1. Cu3Ga (Pm-3m): mBEEF density of states within about 0.2 eV of the Fermi level 0.277 states/eV per atom, mean Fermi velocity 11.30 10⁵ m/s
2. IrCoNi2Si2 (P4mm), same cell size and shape as IrPdNi2Si2: r2SCAN+SOC density of states within about 0.2 eV of the Fermi level 0.598 states/eV per atom, largest spin moment on one atom 1.442 μB, largest orbital moment on one atom, in size 0.044 μB
3. face-centered cubic Pt: HSE06 density of states within about 0.2 eV of the Fermi level 1.425 states/eV per atom, mean Fermi velocity 5.041 10⁵ m/s
4. Y4NS3 (Cmmm): MS-B86bl density of states within about 0.2 eV of the Fermi level 0.322 states/eV per atom
5. rhombohedral LaFeO3, at 2.5 GPa: mBEEF density of states within about 0.2 eV of the Fermi level 0.195 states/eV per atom, spin polarisation near the Fermi level -18.07 %, largest spin moment on one atom 4.130 μB; vs lab value: LaFeO3 (orthorhombic perovskite, Pnma) at ambient pressure: ordered moment = 4.6 μB (for Fe)
6. Pd3AuSn2 (P-3m1): AM05 density of states within about 0.2 eV of the Fermi level 0.365 states/eV per atom
7. CaNi3ZnAl (P2/m): HSE06 density of states within about 0.2 eV of the Fermi level 0.382 states/eV per atom
8. Ta2VSi2C5 (P3m1): HSE06 density of states within about 0.2 eV of the Fermi level 0.254 states/eV per atom
9. ZnSbP (P3m1), same cell size and shape as HgSbP: optB88-vdW density of states within about 0.2 eV of the Fermi level 0.093 states/eV per atom
10. Ta6Te3S (Amm2), uniaxial strain ε = -2% along [010]: r2SCAN+D3(BJ) density of states within about 0.2 eV of the Fermi level 0.567 states/eV per atom, energy relative to the unstrained cell 5.704 meV/atom, uniaxial stress, positive in tension -4.398 GPa
11. TaTiMo2 (Cmmm): PBEsol density of states within about 0.2 eV of the Fermi level 1.085 states/eV per atom, mean Fermi velocity 4.128 10⁵ m/s, shear modulus (Hill average) 69.45 GPa, Young's modulus (Hill average) 188.0 GPa, Drude plasma energy (mean over directions) 6.876 eV, resistivity times mean free path, ρλ (mean over directions) 5.825 10⁻¹⁶ Ω m²
12. AlGa2PBi2 (I-4m2): r2SCAN+D3(BJ) density of states within about 0.2 eV of the Fermi level 0.017 states/eV per atom
13. YV2Ga2 (I4/mmm): PBEsol density of states within about 0.2 eV of the Fermi level 0.973 states/eV per atom
14. Ti2Nb2C3 (I4/mmm), on the lattice of Ti2W2C3: MS-B86bl density of states within about 0.2 eV of the Fermi level 0.530 states/eV per atom
15. TiMo2Ru (Immm), same cell size and shape as TiV2Ru: SOGGA density of states within about 0.2 eV of the Fermi level 0.599 states/eV per atom, mean Fermi velocity 6.115 10⁵ m/s
16. Ag5Y (P4/mmm), on the lattice of Mg5Y: optB88-vdW density of states within about 0.2 eV of the Fermi level 0.550 states/eV per atom
17. FeTaF6 (Fm-3m), uniaxial strain ε = +1% along [001]: r2SCAN density of states within about 0.2 eV of the Fermi level 0.629 states/eV per atom, spin polarisation near the Fermi level -100 %, largest spin moment on one atom 3.424 μB, energy relative to the unstrained cell -3.994 meV/atom, uniaxial stress, positive in tension 0.507 GPa
18. SbAlPAs (R3m): MS-PBEl density of states within about 0.2 eV of the Fermi level 0.413 states/eV per atom
19. TaW4Mo (P-3m1): HSE06 density of states within about 0.2 eV of the Fermi level 0.312 states/eV per atom
20. AgAuSn8 (C222), (100) in-plane biaxial strain of -2%: r2SCAN density of states within about 0.2 eV of the Fermi level 0.448 states/eV per atom, mean in-plane stress, positive in tension -1.309 GPa
21. W3Mo3Al2 (P-4m2): SOGGA density of states within about 0.2 eV of the Fermi level 0.864 states/eV per atom
22. WFeCoSi (F-43m): PBEsol density of states within about 0.2 eV of the Fermi level 1.019 states/eV per atom, mean Fermi velocity 2.336 10⁵ m/s, spin polarisation near the Fermi level -24.98 %, shear modulus (Hill average) 62.69 GPa, Young's modulus (Hill average) 174.6 GPa, elastic constant C11 304.8 GPa
23. TiNiPd2 (P4/mmm), at 3 GPa: PBEsol density of states within about 0.2 eV of the Fermi level 0.482 states/eV per atom, mean Fermi velocity 2.143 10⁵ m/s
24. 3R-TaS2, (0001) in-plane biaxial strain of +1%: rVV10 density of states within about 0.2 eV of the Fermi level 0.850 states/eV per atom, mean Fermi velocity 2.373 10⁵ m/s, energy relative to the unstrained cell 3.078 meV/atom, mean in-plane stress, positive in tension 2.403 GPa